DFT results

According to r²SCAN+rVV10, trigonal Ta₂CTe₂ (P3̄m1) has a calculated band gap of 0.00 eV.
According to r2SCAN, cubic Ca₃HgN (Pm3̄m) has an enthalpy of formation of -0.77 eV atom⁻¹.
At the r2SCAN level, monoclinic Na₅NbO₅ (C2/c) shows an ε_elec from r2SCAN of 2.85.
According to r2SCAN, triclinic Li₂(BF₄)F (P1̄) has an enthalpy of formation of -3.12 eV atom⁻¹.
According to r2SCAN, L12 YPd₃ (Pm3̄m) has an electron-phonon resistivity at 300 K of 6.8 μΩ·cm.
According to a calculation of effective masses (r²SCAN on HSE06's structure, without spin-orbit coupling), orthorhombic Th₂PON (Amm2) has an avg. m_h* of 0.56 m₀, an electron density-of-states effective mass of 0.70 m₀, an electron effective mass in the lightest direction of 0.25 m₀, an effective electron mass m_n* in the direction of largest mass of 1.98 m₀, an energy separation to the next conduction band at the CBM of 0.84 eV and a hole density-of-states effective mass (r2SCAN) of 0.95 m₀.
According to r2SCAN, monazite-type LaAsO₄ has a clamped-ion dielectric permittivity ε(∞) of 3.59, a wavenumber of the lowest optical phonon at the Γ point of 73 cm⁻¹ and a frequency of the highest optical mode at the Γ point (LO–TO splitting included) of 911 cm⁻¹.
At the r²SCAN+rVV10 level, BaSnTe2 (R-3m) shows an effective mass of electrons of 0.29 m₀.
According to r²SCAN+rVV10, NaCl-type YbTe has an orientationally averaged coefficient of linear thermal expansion α_L at 300 K from fully quasiharmonic r²SCAN calculations of 15.4 ppm/°C and a magnitude of negative relative to positive mode contributions to the thermal expansion coefficient at 300 K (r2SCAN) of 0.0 %.
According to isotropic Eliashberg theory in PBEsol, orthorhombic AcNiSn₂ (Cmcm) has a superconducting critical temperature T_c from the isotropic Eliashberg equations of 0.0 K.
According to r²SCAN+rVV10, tetragonal CsIn₃Bi (P4/nmm) has a magnetic moment per atom of 0.00 μB/atom.
At the r²SCAN, of the electrons alone level, orthorhombic RbNaZnTe₂ (Cmc2₁) shows a refractive index anisotropy (Δn) of 0.442 and a RI of 2.107.
According to r²SCAN+rVV10, orthorhombic VO(OH)₂ (Pmc2₁) has an enthalpy of formation of -1.87 eV atom⁻¹.
According to r2SCAN, CsCl-type RhAl has an atomic volume of 13.2 Å^3/atom.
According to r²SCAN+rVV10, hexagonal YHg₂ (P6/mmm) has a magnetic moment per atom of 0.08 μB/atom.
According to HSE06, orthorhombic ordered Mg₀.₅Zn₀.₅O (Pmc2₁) has a calculated smallest valence-to-conduction band separation at the same k-point of 3.84 eV, a ρ_calc of 4.26 g/cm^3 and an energy relative to competing phases of 40 meV per atom. When Mg0.5Zn0.5O (alloy, P63mc) is measured, the band gap is 4.5 eV (film).
At the r2SCAN level, Na3VO4 (Pmn21) shows a clamped-ion dielectric permittivity ε(∞) of 2.55, a lowest optical phonon frequency of 90 cm⁻¹, a frequency of the highest optical mode at the Γ point (LO–TO splitting included) of 904 cm⁻¹ and a polar coupling factor 1/ε(∞) − 1/ε(0) of 0.191.
According to PBEsol, rhombohedral ScTiN₂ (R3̄m) has a magnetic moment per atom of 0.00 μB/atom.
According to PBE, cubic Cs₃SbBr₆ (Fm3̄m) has a ρ_calc of 3.43 g/cm^3, an energy relative to competing phases of 54 meV per atom and a cohesive energy of 2.65 eV atom⁻¹.
At the r2SCAN level, cubic Ba₂ZrTiO₆ (Fm3̄m) shows an ε_s of 129.7.
At the r²SCAN+rVV10 level, ZrSnSe4 (Cmc21) (remark: without LO-TO splitting) shows a highest optical phonon frequency at Γ of 301 cm⁻¹.
According to r2SCAN, cubic Sr₂Ca₆P (Fm3̄m) has a magnetic moment per atom of 0.13 μB/atom.
According to r²SCAN+rVV10, trigonal Rb₆OTe₂ (P3̄m1) has an atomic volume of 36.1 Å^3/atom.
According to PBEsol, orthorhombic Li₅OBr₃ (Immm) (remark: without LO-TO splitting) has a highest optical phonon frequency at Γ of 519 cm⁻¹.